Computed values

AM05 run on tetragonal K₂Li₂SeTe in P4mm finished: calculated Eg^dir = 2.428 eV
rVV10 run on monoclinic ZrTiSe₄Br₄ in C2, with the lattice vectors of ZrTiS₄Br₄ finished: calculated Eg^dir = 0.800 eV
TASK run on monoclinic zinc molybdenum oxide (ZnMoO₄) in P2/c, biaxial ε∥ = -3%, (100) plane finished: calculated Eg^dir = 3.061 eV; vs experimental value: unstrained ZnMoO4 (wolframite, P2/c): band gap 3.22 eV
B3PW91 run on α-plumbous oxide in P4/nmm, biaxial ε∥ = +1.5%, (110) plane finished: calculated Eg^dir = 3.527 eV; vs experimental value: unstrained PbO (P4/nmm): smallest direct gap 2.84 eV (300 K, optical absorption)
PBEsol run on half-Heusler ScPdSb, biaxial ε∥ = +0.5%, (001) plane finished: calculated Eg^dir = 1.192 eV
PBEsol+SOC run on monoclinic NaAsH₂ in Cm finished: calculated Eg^dir = 1.339 eV
WC run on hexagonal lead monotelluride (PbTe) in P6₃/mmc, biaxial ε∥ = +2.4%, (11-20) plane (remark: doubtful: the gap is so narrow that the bands may be crossed or inverted) finished: calculated Eg^dir = 0.257 eV; vs experimental value: unstrained PbTe (rocksalt, Fm-3m): smallest direct gap 0.32 eV (300 K)
HISS run on trigonal ZrHf₂SSe₅ in P3m1, with the lattice vectors of ZrPt₂SSe₅ finished: calculated Eg^dir = 1.524 eV